Q: What does HSE give for Nb4N3 (R-3m)?
A: The average volume per atom is 12 Å3/atom.

Task: estimate the HSE12s result for C1 Nb1 V1 (No. 122).
Answer: average volume per atom 12 Å3/atom

Q: What does HSE give for Sb1 Se1 Y2 (No. 12)?
A: The average volume per atom is 27 Å3/atom.

Q: What does r²SCAN give for Rb1 S2 Y1 (No. 160)?
A: The average volume per atom is 28 Å3/atom.
In the lab, Rb1 S2 Y1 (R-3m) shows a volume of 26.95 Å³/atom (302 K, diffraction).

Task: estimate the Stillinger-Weber (force field) result for Cd3 S3 Te1 Zn1 (No. 156) (-1.5% equibiaxial strain in (0001)).
Answer: average volume per atom 25 Å3/atom

Q: What does r²SCAN give for niobium gallium carbide MAX phase (+1.5% equibiaxial strain in (0001))?
A: The average volume per atom is 15 Å3/atom.

Task: estimate the PBEsol+D3 result for Cd2 S2 Te3 Zn3 (No. 8).
Answer: average volume per atom 26 Å3/atom

Task: estimate the GGA-PBEsol result for eta-Ti3N2 (under 20 GPa).
Answer: average volume per atom 10 Å3/atom

Task: estimate the r²SCAN result for Ag1 Au1 Se2 Sr2 Te4 Y2 (No. 38).
Answer: average volume per atom 29 Å3/atom

Task: estimate the r²SCAN result for Au2 Cd2 Mg1 Y1 (No. 164) (+0.5% equibiaxial strain in (0001)).
Answer: average volume per atom 21 Å3/atom

Q: What does PET-OMat-S (machine-learned potential) give for MgIr2Sn2 (P-3m1)?
A: The average volume per atom is 19 Å3/atom.

Q: What does vdW-DF3-opt1 give for alpha-N (Pa-3) (at 1.5 GPa)?
A: The average volume per atom is 16 Å3/atom.

Task: estimate the r²SCAN result for Sr4CdSnP2As2 (Pm).
Answer: average volume per atom 30 Å3/atom

Q: What does PET-OMat-S (machine-learned potential) give for Mg2 N2 Zn1 (No. 139)?
A: The average volume per atom is 12 Å3/atom.

Q: What does r2SCAN+D3(BJ)-ATM give for TiZn2Si (C2/m)?
A: The average volume per atom is 14 Å3/atom.

Q: What does SevenNet-l3i5 (machine-learned potential) give for B2 Fe1 La2 Ni1 Rh4 (No. 139)?
A: The average volume per atom is 15 Å3/atom.

Task: estimate the PET-OMAD-S (machine-learned potential) result for Be4 Se1 Te3 (No. 38).
Answer: average volume per atom 22 Å3/atom

Task: estimate the HSE result for Cu2 Si1 (No. 71).
Answer: average volume per atom 12 Å3/atom

Task: estimate the MS0 result for Ga1 In1 N4 Y2 (No. 160).
Answer: average volume per atom 16 Å3/atom

Task: estimate the HSE result for baddeleyite-type hafnium dioxide (under 2 GPa).
Answer: average volume per atom 11 Å3/atom
Measurements on HfO2 (P21/c) at ambient pressure find a volume of 11.53 Å³/atom (diffraction).

Task: estimate the r²SCAN result for C4 Si1 Ta2 W1 (No. 156) (+1.6% equibiaxial strain in (0001)).
Answer: average volume per atom 13 Å3/atom

Q: What does MACE-MPA-0 (machine-learned potential) give for Cu1 Ir2 Y2 (No. 71) (ε_[010] = -1.5%, uniaxial)?
A: The average volume per atom is 20 Å3/atom.

Q: What does rVV10 give for chalcopyrite CuBSe2 (I-42d) (+1.5% biaxial strain in the (001) plane)?
A: The average volume per atom is 18 Å3/atom.

Task: estimate the HSE12 result for LaIr (C2/m).
Answer: average volume per atom 31 Å3/atom

Q: What does r²SCAN give for In1 Sn1 (No. 187)?
A: The average volume per atom is 27 Å3/atom.

Q: What does r²SCAN give for Al1 Ga5 N2 Sb4 (No. 156)?
A: The average volume per atom is 23 Å3/atom.

Task: estimate the PET-OMAD-S (machine-learned potential) result for Ga3 O6 Y1 (No. 146).
Answer: average volume per atom 11 Å3/atom

Q: What does r²SCAN give for I5 Li1 Na1 Rb3 (No. 44)?
A: The average volume per atom is 40 Å3/atom.

Task: estimate the r2SCAN+D3(BJ) result for In1 Rh2 Y2 (No. 71).
Answer: average volume per atom 21 Å3/atom

Q: What does GGA-PBEsol give for Ge4 Si1 Sn3 (No. 38) (+0.5% equibiaxial strain in (100))?
A: The average volume per atom is 27 Å3/atom.

Task: estimate the AM05 result for Cu4 S4 Ti1 (No. 121).
Answer: average volume per atom 17 Å3/atom

Q: What does PET-OMat-S (machine-learned potential) give for As1 Ga2 P1 (No. 166)?
A: The average volume per atom is 23 Å3/atom.